Calculations on Pd6GeSi2 (space group P-6) ((0001) biaxial strain, ε = -1.5%) with GGA-PBEsol yield a strain energy of 2.990 meV/atom and an average in-plane stress (σxx + σyy)/2 (tensile > 0) of -2.481 GPa.
With GGA-PBE, we obtain for 14H-carborundum ((10-10) biaxial strain, ε = +0.5%) a mean atomic volume of 10.6 Å^3/atom. Measurements on unstrained SiC (P3m1) find a volume of 10.35 Å³/atom (diffraction).
Calculations on tellurium-I with GGA-PBE yield a shear modulus (VRH average) of 14.75 GPa, a Hill-averaged Young's modulus of 35.83 GPa, a C11 of 29.01 GPa, a C12 of 6.91 GPa and a C13 of 20.01 GPa. Experiment gives it a shear modulus of 16.7 GPa (polycrystal, 298 K), a Young's modulus of 41.3 GPa (298 K, crystallographic direction not reported), a C11 of 34.4 GPa (single crystal), a C12 of 9 GPa (single crystal, 293 K, ultrasonic) and a C13 of 24.9 GPa (trigonal, single crystal, constant electric field).
Calculations on Pt7NiGe3Si5 (space group Pm) ((001) biaxial strain, ε = -2.4%) with r2SCAN meta-GGA yield a mean density of states in a window of roughly ±0.4 eV centred on EF of 0.279 states/eV per atom.
With GLLB-SC, we obtain for Na2PdC2 (space group P-3m1) ((0001) biaxial strain, ε = -1.2%) a calculated E_gap of 2.26 eV. Measurements on unstrained Na2PdC2 (P-3m1) find a smallest direct gap of 2.09 eV (powder, diffuse reflectance).
Calculations on LiHfZr2 (space group Pmm2) with GGA-PBEsol yield a mean atomic volume of 20.9 Å^3/atom.
Calculations on gallium mononitride ((0001)-plane biaxial strain: +3%, cell clamped out of plane) with DFT-LDA yield a calculated smallest direct gap of 1.516 eV. In experiments on unstrained GaN (2H, P63mc), the band gap is 3.44 eV (direct).
Calculations on WMoSe3Te (space group Imm2) with GGA-PBE (remark: doubtful: it includes the strain energy of another functional's geometry) yield a formation energy from the elements of -0.43 eV atom⁻¹.
With GGA-PBEsol, we obtain for RuCo4Ni2 (space group Cm) ((010) biaxial strain, ε = -0.8%) a net magnetic moment μ of 1.00 μ_B/atom.
Calculations on CrO (space group P42/mmc) (+1.6% biaxial strain in the (001) plane) with LDA+U yield a largest local spin magnetic moment μ_spin of 3.391 μ_B.
Calculations on Cd3Se2Te (space group Cmc21) (-2.4% uniaxial strain parallel to [100]) with bond-order (force field) (remark: without LO-TO splitting) yield an ω_max(Γ) of 227 1/cm.
With MACE-MPA-0 (machine-learned potential), we obtain for Sr2TiRuO6 (space group I4/m) a lowest ω_opt(Γ) (< 0 if imaginary) of 15.19 1/cm.